KBaP in No. 216, +2.4% biaxial strain in the (110) plane, other dimensions held
functional: DFT-HSE06
calculated smallest valence-to-conduction band gap at the same k-point: 2.001 eV
strain-induced change in total energy: 7.263 meV per atom
average in-plane stress (σ$_{xx}$ + σ$_{yy}$)/2 (tensile > 0): 1.308 GPa

Cd$_3$ZnS$_3$Te in No. 156, at 2 GPa
functional: DFT-HSE06
cell volume per atom: 25 Å³/atom

ZnLi<sub>2</sub>GeS<sub>4</sub> in C2, no. 5
functional: DFT-PBEsol
cell volume per atom: 20 Å³/atom
measured: ZnLi2GeS4 (Pc): volume 19.84 Å³/atom (296 K, diffraction)

gamma-titanium monoaluminide, -1% uniaxial strain along [001]
functional: PBEsol+DMFT
maximum PM-phase persistent d-shell moment: 0.284 Bohr magnetons
largest instantaneous d-electron local moment: 1.660 Bohr magnetons
effective mass enhancement: 1.295

ZrTaW$_2$C$_4$ in No. 12
functional: MACE-MPA-0 (machine-learned potential)
lowest zone-center optical phonon frequency (negative if imaginary): 57.52 cm-1

CaAgAs in No. 187
functional: DFT-PBEsol
C13: 20.79 GPa
C33: 79.59 GPa
C44: 17.83 GPa
Poisson's ratio from the Hill-averaged bulk and shear moduli: 0.312
longitudinal wave velocity of the polycrystalline aggregate: 4.156 km s⁻¹
v$_t$ (polycrystal): 2.174 km s⁻¹

Ta$_3$Ru$_4$Cu in No. 47
functional: DFT-r2SCAN
d$_{max}$ from Ta to its first coordination shell: 3.232 Å

In$_3$GaAl$_2$N$_6$ in No. 8
functional: PET-MAD-S 1.6 (machine-learned potential)
formation energy per atom: -0.7 eV/atom